Calculated properties

| Crystal | Symmetry | Case | Functional | Remark | Result | experiment |
|---|---|---|---|---|---|---|
| BiSbTe<sub>3</sub> | - | isolated sheet, two monolayers stacked with a 180° twist, tellurium above deeper-lying tellurium | PBE+D3(BJ) | - | binding energy of the two layers 0.427 J/m² | - |
| A-type yttrium sesquioxide | - | - | WC | - | calculated band gap 4.14 eV | Y2O3 (Ia-3): band gap = 5.6 eV (approximate value) |
| TaS<sub>2</sub> (tantalum disulphide) | - | isolated sheet, bilayer, 180° twist, S on top of S | LDA (VWN) | - | density of states within about 0.2 eV of the Fermi level 0.754 states/eV per atom | - |
| K<sub>2</sub>La<sub>2</sub>BiSb | Imm2 | superlattice, 1/1 stacking | DFT-PBEsol | - | density 5.356 g/cm³; mean distance to the nearest neighbour 3.329 Å; lattice constant a 4.690 Å; lattice constant b 5.131 Å; lattice constant c 17.69 Å; mean distance from Bi to its 9 nearest neighbours 3.457 Å | - |
| NbSSe | - | isolated sheet, bilayer, parallel stacking, Se over Nb | rSCAN | doubtful | work function 6.06 eV | - |
| HfNbN<sub>2</sub> | P-6m2 | - | DFT-PBE | - | volume 11.2 Å³/atom | - |
| CoCl<sub>2</sub> (cobaltous chloride) | - | isolated sheet, two monolayers stacked with a 180° twist, chlorine above deeper-lying chlorine | DFT-r2SCAN | - | largest spin moment on one atom 2.555 μB | - |
| ordered Cd<sub>0.25</sub>Mg<sub>0.75</sub>Se<sub>0.5</sub>S<sub>0.5</sub> | Cm | superlattice, 1/1 stacking | PET-MAD-S 1.6+D3(BJ) (machine-learned potential) | - | formation energy -1.39 eV/atom | - |
| ordered PbSe<sub>0.5</sub>Te<sub>0.5</sub> | R-3m | - | DFT-PBEsol | - | volume 30.8 Å³/atom | - |
| MoSe<sub>2</sub> (molybdenum(IV) selenide) | - | isolated sheet, bilayer, 180° twist, Se on top of Se | DFT-r2SCAN | - | ionization energy 5.50 eV | - |
| PbSb2Te4 | - | sheet, two layers, parallel, Te over Sb | HSEsol | - | ionization energy 5.14 eV | - |
| Zr2NiPtGe2 | P-4m2 | 1 + 1 superlattice | DFT-PBEsol | - | density 9.011 g/cm³; mean distance to the nearest neighbour 2.558 Å; lattice constant a 4.214 Å; lattice constant c 6.034 Å; mean distance from Pt to its 8 nearest neighbours 2.635 Å; mean distance from Ni to its 8 nearest neighbours 2.549 Å | - |
| ordered Mo<sub>0.5</sub>W<sub>0.5</sub>S<sub>1.5</sub>Se<sub>0.5</sub> | P3m1 | superlattice, 1/1 stacking | DFT (LDA) | doubtful | mean electron effective mass 0.54 m_e | - |
| VAsBr | - | isolated sheet, parallel-stacked bilayer with As in the hollow position | DFT (LDA) | - | density of states within about 0.2 eV of the Fermi level 0.995 states/eV per atom; spin polarisation near the Fermi level -9.82 %; largest spin moment on one atom 0.483 μB | - |
| Rb2NaAuO | P4/mmm | - | PBE+D3 | - | calculated band gap 0.56 eV | - |
| NbWS<sub>3</sub>Te | P3m1 | superlattice, 1/1 stacking | rev-vdW-DF2 | - | volume 20.2 Å³/atom | - |
| ordered Ga<sub>0.5</sub>Al<sub>0.5</sub>As<sub>0.5</sub>P<sub>0.5</sub> | Pmm2 | superlattice, 1/1 stacking | HSE06@PBE | - | calculated band gap 1.88 eV | - |
| H2Cd2O2BrCl | P3m1 | 2 + 2 superlattice | DFT (LDA) | - | calculated band gap 1.37 eV | - |
| rutile titanium(IV) oxide | P4<sub>2</sub>/mnm | - | DFT-PBEsol | - | volume 10.4 Å³/atom | volume = 10.41 Å³/atom (diffraction) |
| FeNiSeTe | P3m1 | superlattice, 1/1 stacking | DFT-PBE | - | formation energy -0.06 eV/atom | - |
| FeNiGe | P63/mmc | - | optB86b-vdW | - | net magnetic moment 0.72 μB/atom | - |
| TaSnS2 | P63/mmc | - | DFT-PBEsol | - | formation energy -0.95 eV/atom | - |
| ordered Cd<sub>0.5</sub>Zn<sub>0.5</sub>Se<sub>0.5</sub>S<sub>0.5</sub> | Pmm2 | superlattice, 3/3 stacking | MACE-MPA-0 (machine-learned potential) | - | volume 24.9 Å³/atom | - |
| MgCdO2 | Cm | - | PBE0@PBE | - | calculated band gap 3.08 eV | - |
| TaNbCN | Pmm2 | superlattice, 3/3 stacking | r²SCAN+SOC | - | density of states within about 0.4 eV of the Fermi level 0.512 states/eV per atom | - |
| GaS (gallium monosulfide) | - | isolated sheet | r²SCAN+D3(BJ) | - | calculated smallest direct gap 3.292 eV | - |
| ordered In<sub>0.75</sub>Ga<sub>0.25</sub>Te<sub>0.25</sub>Se<sub>0.25</sub>S<sub>0.5</sub> | P3m1 | superlattice, 1/1 stacking | DFT (LDA) | - | mean electron effective mass 0.10 m_e | - |
| LaYH<sub>2</sub>O<sub>4</sub> | P-1 | superlattice, 2/2 stacking | DFT-r2SCAN | - | mean electron effective mass 0.60 m_e | - |
| MgZnS2 | P3m1 | - | DFT-PBEsol | - | mean electron effective mass 0.20 m_e | - |
| orthorhombic platinum monosilicide | Pnma | - | DFT-PBE | doubtful: it includes the strain energy of another functional's geometry | formation energy -0.66 eV/atom | formation enthalpy = -120 kJ/mol (298.15 K) |
| ordered Na<sub>0.5</sub>Li<sub>0.5</sub>SbSe<sub>2</sub> | Pmm2 | superlattice, 1/1 stacking | DFT-r2SCAN | - | volume 24.7 Å³/atom | - |
| GaPO<sub>4</sub> (gallium(III) phosphate) | I-4 | - | DFT-PBEsol | - | mean electron effective mass 0.56 m_e | - |